Mn2Ga5 (No. 127), (100) slab, 13.0 Å thin film; DFT-PBEsol; electron work function: 4.26 eV
InGa3N4 (No. 160), In_{Ga}^0 center (site 2 of 3), 32-atom host supercell; hybrid DFT (HSE06); calculated widest DOS gap near the Fermi level E_F: 1.759 eV; calculated HOMO-LUMO gap: 1.759 eV; vs lab value: InGa3N4 (alloy, P63mc): band gap 2.55 eV (film, 105 nm, 295 K, optical transmission)
Ag3AsS4 (I-42m), (100) surface, 5.6 Å film; DFT-PBEsol; VBM depth below vacuum: 5.77 eV
Cs2Tl3Cl5 (C2/m), (100) surface, 20.0 Å film; DFT (r2SCAN); electron affinity: 2.15 eV
In5ScN6 (No. 25); DFT-PBEsol (remark: doubtful: the gap is so narrow that the bands may be inverted); electron effective mass m*: 0.08 m₀
ZnMnSiO5 (P-1), Re substituting for Mn (site 1 of 2), 1 in 4; DFT-PBEsol (remark: not the ground state); calculated widest DOS gap near the Fermi level E_F: 0.373 eV; calculated HOMO-LUMO gap: 0.000 eV
Sc6Zr2Ag (P-62m); PET-OMat-S (machine-learned potential); lowest zone-center optical phonon frequency (negative if imaginary): 70.51 cm^-1
Hf2NbPd15Si3 (No. 65); hybrid DFT (HSE06) (remark: doubtful: it includes the strain energy of another functional's geometry); ΔE_f: -0.86 eV atom⁻¹
V4Ru3Co (P4/mmm), (110) surface, 8.4 Å film; DFT-PBEsol; E_surf: 2.53 J m-2
Li2PdSb (No. 216), Pd_{Li}^0 center (next to 4 Li and 4 Pd), 32-atom host supercell; r²SCAN+SOC; density of states within about 0.4 eV of the Fermi energy: 0.321 states/eV per atom
Mn2Fe3Co4Ni3 (No. 8), Ni_{Fe}^0 center (next to 5 Co, 6 Fe and 1 Ni), 36-atom host supercell; DFT-PBEsol (remark: doubtful); mean outward displacement of first-shell atoms from the defect site: -0.004 Å; largest displacement of a host atom: 0.013 Å
Cd4SSe3 (No. 12), (010) slab, 9.8 Å thin film; MS0; density of states within about 0.2 eV of the Fermi energy: 0.158 states/eV per atom